Calculated properties

Crystal, Symmetry, Case, experimental value, Method, Result
calcium digermanide, "P3̄m1, #164", -, -, "r2SCAN, from the Fermi surface", mean plasma frequency 1.76 eV
C₈N₂F₄, "C2, #5", -, -, r2SCAN+rVV10, formation energy -0.3 eV/atom
RbMoBr3Cl3, Cm, -, -, r2SCAN+U+rVV10 with independent particles and r2SCAN+U+rVV10's gap, spread of the onset of absorption between polarisations 0.23 eV; electronic permittivity by independent particles 6.56
La3HgO2, C2/m, -, -, r2SCAN meta-GGA, shear modulus 16 GPa; Young's modulus 43 GPa
Rb2MnF5, P4/mmm, -, -, "HSE06 with independent particles, at long wavelengths", long-wave birefringence by independent particles on HSE06's bands 0.039; long-wave refractive index by independent particles on HSE06's bands 1.43
AgCd₂AlS₄, "Pmn2₁, #31", "temperature: 600, bands: hse06, carriers: electrons, doping: 19", -, "AMSET without the carriers' screening of phonons (r2SCAN's bands fitted to HSE06's, with spin-orbit coupling)", mobility of electrons at 600 K by AMSET 59 cm²/(V s); mobility of electrons at 600 K by AMSET along the second-best axis 57 cm²/(V s); share of polar phonons in the pure crystal's scattering of electrons at 600 K 95 %; rate at which polar phonons scatter electrons in the pure crystal at 600 K 121.9 per ps; mobility with 10¹⁹ electrons per cm³ at 600 K by AMSET 47 cm²/(V s); conductivity with 10¹⁹ electrons per cm³ at 600 K by AMSET 76 S/cm
sp-beryllium phosphorus nitride, -, -, -, HSE06 hybrid DFT, volume 7 Å³/atom
Nb₅Ga, "Cmmm, #65", -, -, r2SCAN meta-GGA, "spread of the superconducting gap over the Fermi surface in r2SCAN, with any correction for spin-orbit coupling 32 %; London penetration depth without defects in r2SCAN, with any correction for spin-orbit coupling 57 nm; coherence length without defects in r2SCAN, with any correction for spin-orbit coupling 48 nm; product of λ and the phonons' mean square energy in r2SCAN, with any correction for spin-orbit coupling 262 meV²; logarithmic mean energy of the phonons that couple in r2SCAN, with any correction for spin-orbit coupling 15.6 meV"
SrCuScS₃, "Cmcm, #63", -, -, r2SCAN meta-GGA, density 4.03 g/cm³; energy above competing phases -46 meV/atom; cohesive energy 4.95 eV/atom
SrAg₄Sb₂, "R3̄m, #166", -, "volume 23.19 Å³/atom (295 K, diffraction)", rev-vdW-DF2, volume 23 Å³/atom
aluminium trichloride, "C2/m, #12", -, "density 2.44 g/cm³ (D015), cohesive energy 1395.6 kJ/mol (298 K, enthalpy of atomisation at 298.15 K)", r2SCAN+rVV10, density 2.51 g/cm³; energy above competing phases -531 meV/atom; cohesive energy 3.78 eV/atom
LiHf₃Si₃, "C2/m, #12", (113) surface, -, r2SCAN meta-GGA, surface energy 1.7 J/m2